Calculated properties

formula  symmetry  case  functional  minimum direct band gap E_g (G0W0 on r2SCAN) [eV]  ΔE_g (direct minus fundamental, G0W0 from r²SCAN) [eV]  observed
aluminum thiophosphate (AlPS4)  P-42c  start: r²SCAN  G₀W₀@r2SCAN  5.07  0.35  -
magnesium silicon arsenide (MgSiAs2)  C222  -  G₀W₀@r2SCAN  1.87  0.00  MgSiAs2 (I-42d): band gap 1.83 eV
ordered Hg0.8Cd0.2O  C2  start: r²SCAN  G₀W₀@r2SCAN  2.28  0.03  -
potassium lanthanum sulfide (KLaS2)  R-3m  -  G₀W₀@r2SCAN  4.43  0.33  -